Simulation summary

Formula & Symmetry & System & Functional & Remark & Calculated smallest direct gap [eV] & measured \\
\hline
Ba2ZrSnO6 & P4/mmm & (100)-plane biaxial strain: +3%, cell clamped out of plane & HSE06@PBE & - & 3.543 & unstrained BaZr0.5Sn0.5O3 (alloy, Pm-3m): band gap 4.2 eV (UV-vis diffuse reflectance at room temperature) \\
ordered Sn0.125Si0.375Ge0.5 & Pm & - & HSE & doubtful: the step to a band edge, which was taken from another method's bands, may not hold here & 0.353 & - \\